{"compound": "Zr5Pt3", "space_group": "P63/mcm, hexagonal", "system": "Hf on the Zr site (8-fold site), site fraction 1/20", "method": "r2SCAN+rVV10+SOC", "DOS within ~0.4 eV of E_F [states/eV per atom]": 0.885}
{"compound": "Ta5NbAs3P3", "space_group": "P3m1, trigonal", "system": "neutral vacancy on the As sublattice (site 2 of 3), 36-site supercell", "method": "r2SCAN+D3(BJ)", "DOS within ~0.4 eV of E_F [states/eV per atom]": 0.253}
{"compound": "V6PtNi", "space_group": "Pm-3", "system": "neutral Pt vacancy, 32-atom cell", "method": "r²SCAN", "DOS within ~0.4 eV of E_F [states/eV per atom]": 1.204}
{"compound": "Ti3Ir2Sn3", "space_group": "P-62m, hexagonal", "method": "HISS", "DOS within ~0.4 eV of E_F [states/eV per atom]": 0.519}
{"compound": "Y3Ru3Zn8", "space_group": "C2/m", "method": "r2SCAN+D3(BJ)", "DOS within ~0.4 eV of E_F [states/eV per atom]": 0.555}
{"compound": "BaLa3Ag4", "space_group": "P4/mmm, tetragonal", "system": "Mg on the Ag site, site fraction 1/16", "method": "HSE", "DOS within ~0.4 eV of E_F [states/eV per atom]": 0.742}
{"compound": "Ca2GaAl", "space_group": "Cmcm, orthorhombic", "system": "In on the Ga site, site fraction 1/8", "method": "BEEF-vdW", "DOS within ~0.4 eV of E_F [states/eV per atom]": 0.627}
{"compound": "Ni9Si2Sb", "space_group": "P4/mmm, tetragonal", "method": "r²SCAN", "remark": "doubtful: the average over energy may be far from the value at the Fermi level itself, and can even change the other way", "DOS within ~0.4 eV of E_F [states/eV per atom]": 0.588}
{"compound": "CaMgLaAg", "space_group": "P4mm, tetragonal", "system": "Li on the Mg site, site fraction 1/8", "method": "r2SCAN+SOC", "DOS within ~0.4 eV of E_F [states/eV per atom]": 0.816}
{"compound": "Ti2Mo6CN3", "space_group": "C2, monoclinic", "system": "neutral vacancy on the Mo sublattice (next to 3 N), 36-site supercell", "method": "MS-PBEl", "DOS within ~0.4 eV of E_F [states/eV per atom]": 0.500}
{"compound": "Heusler Mn2VAl", "space_group": "Fm-3m, cubic", "method": "GGA-PBEsol", "remark": "doubtful", "DOS within ~0.4 eV of E_F [states/eV per atom]": 0.691, "spin polarization around the Fermi energy [%]": -74.86, "largest local magnetic moment (spin contribution) [μB]": 1.313, "experiment": "ordered moment = 1.5 μB (for Mn, give or take 0.3, by neutron diffraction)"}
{"compound": "MgMnAu14", "space_group": "P4/mmm", "method": "GGA-PBEsol", "DOS within ~0.4 eV of E_F [states/eV per atom]": 0.349, "spin polarization around the Fermi energy [%]": -16.78, "largest local magnetic moment (spin contribution) [μB]": 4.194}
{"compound": "CuInGa4O8", "space_group": "F-43m, cubic", "method": "r2SCAN+rVV10", "DOS within ~0.4 eV of E_F [states/eV per atom]": 0.485, "spin polarization around the Fermi energy [%]": -10.85, "largest local magnetic moment (spin contribution) [μB]": 0.061}
{"compound": "VMo4", "space_group": "R-3m, rhombohedral", "system": "Zr on the vanadium site, site fraction 1/7", "method": "HSE", "DOS within ~0.4 eV of E_F [states/eV per atom]": 0.407}
{"compound": "La5Rh2Au", "space_group": "Fmmm, orthorhombic", "method": "HSE", "DOS within ~0.4 eV of E_F [states/eV per atom]": 0.891}
{"compound": "Ra2SrPtO6", "space_group": "Fm-3m, cubic", "method": "BEEF-vdW", "DOS within ~0.4 eV of E_F [states/eV per atom]": 0.716}
{"compound": "Mg3Y2Cu", "space_group": "R-3m", "system": "Ca substituting for Y, 1 in 8", "method": "SG4", "DOS within ~0.4 eV of E_F [states/eV per atom]": 0.891}
{"compound": "Sr4Zn3Si", "space_group": "Pmm2, orthorhombic", "method": "GGA-PBEsol", "DOS within ~0.4 eV of E_F [states/eV per atom]": 0.776}
{"compound": "TiV3Ru8Ni4", "space_group": "I4/mmm, tetragonal", "method": "HSE", "DOS within ~0.4 eV of E_F [states/eV per atom]": 0.623, "highest zone-center phonon frequency of the computed cell [cm-1]": 268.4, "ΔE_mix vs. P4/mmm VRu2Ni and P4/mmm TiRu2Ni [meV per atom]": 0.084}
{"compound": "Al5BN3As3", "space_group": "P3m1, trigonal", "method": "HSE12", "DOS within ~0.4 eV of E_F [states/eV per atom]": 0.048}
{"compound": "Hf5Te8", "space_group": "C2/m, monoclinic", "system": "neutral vacancy on the Hf sublattice (site 3 of 3), 26-site supercell", "method": "HSE", "DOS within ~0.4 eV of E_F [states/eV per atom]": 0.265}
{"compound": "Sc4Ir2In", "space_group": "R-3m, rhombohedral", "system": "neutral vacancy on the In sublattice, 49-site supercell", "method": "HISS", "DOS within ~0.4 eV of E_F [states/eV per atom]": 0.474}
{"compound": "LaZrTe3", "space_group": "C2/m, monoclinic", "method": "GGA-PBEsol", "DOS within ~0.4 eV of E_F [states/eV per atom]": 0.509}
{"compound": "CuInSn", "space_group": "R-3m, rhombohedral", "method": "HSE", "DOS within ~0.4 eV of E_F [states/eV per atom]": 0.325}